First-principles data

* HfSi$_{2}$O$_{6}$ [C222], at 20 GPa: HSE06@PBE calculated smallest direct gap 4.355 eV
* Pb2SnTiO6 [Fm-3m], +2.25% biaxial strain in the (001) plane: HSE06 hybrid DFT calculated smallest direct gap 3.372 eV
* RhCs$_{3}$F$_{6}$ [R-3]: GW (G0W0@HSE06) calculated smallest direct gap 7.004 eV
* SnPtSe$_{3}$ [C2/m], +1.8% shear strain between [100] and [010]: HSE06 hybrid DFT calculated smallest direct gap 1.608 eV
* AlNaSiSe$_{4}$ [I-4], on the lattice of NaAlSiS4: DSH calculated smallest direct gap 4.642 eV
* ZnSnPb$_{2}$Se$_{4}$ [Pm], on the lattice of Pb2SnZnS4: HSE06 hybrid DFT calculated smallest direct gap 1.710 eV, 50th-percentile optical transition energy 4.567 eV
* hexagonal LiO [P6$_{3}$/mmc]: HSE06 hybrid DFT calculated smallest direct gap 4.623 eV, orientationally averaged effective hole mass (harmonic average) 3.049 m_e; vs expt.: optical gap 3.0 eV (powder, 295 K, UV/Vis diffuse reflectance)
* Ti$_{2}$ZrGeO$_{8}$ [Cm], at 2.5 GPa: GLLB-SC calculated smallest direct gap 5.135 eV
* C$_{6}$H$_{6}$N$_{2}$O$_{5}$ [P2$_{1}$/c], at 4 GPa: r²SCAN+rVV10 calculated smallest direct gap 2.927 eV
* CTe$_{2}$ [Pbcn], at 1 GPa: GW (G0W0@r²SCAN) calculated smallest direct gap 1.600 eV
* Ca$_{2}$Sb$_{3}$AsP$_{2}$ [P1]: r2SCAN meta-GGA calculated smallest direct gap 0.461 eV
* SiGe$_{4}$ [R-3m], at 4.5 GPa: HSE06 hybrid DFT calculated smallest direct gap 1.232 eV; vs expt.: Si0.2Ge0.8 (hexagonal (lonsdaleite, 2H) random alloy, P63/mmc): band gap 0.57 eV (nanostructure, 4 K, photoluminescence)